Computed values

Within r²SCAN, ZrSnGe₄Si₂O₁₆ in Cm is found to have a theoretical density of 5.791 g/cc, a mean distance to the closest neighbouring atom of 1.863 Å, a lattice parameter along the a axis of 8.904 Å, a lattice parameter b of 5.824 Å, a unit-cell edge length c of 9.992 Å and a conventional unit cell angle β of 115.9 deg.

Within rev-vdW-DF2, a slab model of the (112̄0) surface of AlBN₂ (thickness ≈ 7 Å, Sb substituted for the outermost N) is found to have a conduction band minimum below the vacuum level of 3.94 eV.

zinc-blende scandium(III) nitride(110) in F4̄3m (d_slab = 6.8 Å) was studied in r2SCAN+rVV10, where its theoretical electronic band gap equals 1.82 eV. Experimentally, bulk ScN (rock salt, Fm-3m) has a band gap of 1.2 eV (ARPES).

Within PBE, ZrSiC₂(101̄0) in P6₃mc (d_slab = 11.4 Å) (remark: doubtful: it includes the strain energy of another functional's geometry) is found to have a γ_surf of 1.01 J/m2.